Calculated properties

Within PBEsol, LaIn3 in Pm-3m (remark: doubtful) is found to have a Fermi-surface average of vF of 6.764 10⁵ m/s.

rock-salt SrSe (+3% biaxial strain in the (001) plane, other dimensions held) was studied in HSE06@PBE, where its calculated band gap equals 3.17 eV. As measured, unstrained SrSe (NaCl structure, Fm-3m) has a band gap of 3.81 eV (2 K, indirect, X-Gamma).

TaVN2 in P-6m2 was studied in PBE, where its volume equals 9.9 Å³ per atom.

HfSiC2 in P3m1 (on the lattice of TiSiC2) was studied in PBE0, where its calculated band gap equals 2.38 eV.

Ti2CN in P4/mmm was studied in TPSS, where its density of states within about 0.4 eV of the Fermi energy equals 0.305 states/eV per atom.

Within PBEsol, AlBP2 in P3m1 (remark: doubtful) is found to have a phonon thermal conductivity along the c-axis at 300 K of 47.71 W/m·K.

Ge2Si in I41/amd (+2% biaxial strain in the (001) plane) was studied in PET-OMAD-S (machine-learned potential), where its average κL at 300 K equals 44.73 W/m·K, its basal-plane (⊥ c) lattice thermal conductivity at T = 300 K equals 51.64 W/m·K, its phonon thermal conductivity along the c-axis at 300 K equals 30.91 W/m·K and its isotopically pure lattice thermal conductivity κ_pure at 300 K, averaged over x, y and z equals 52.55 W/m·K.

Within r2SCAN, hexagonal ZnTe in P6_3mc is found to have an electron band mass of 0.12 mₑ. When ZnTe (F-43m) is measured, the electron mass is 0.13 m_e.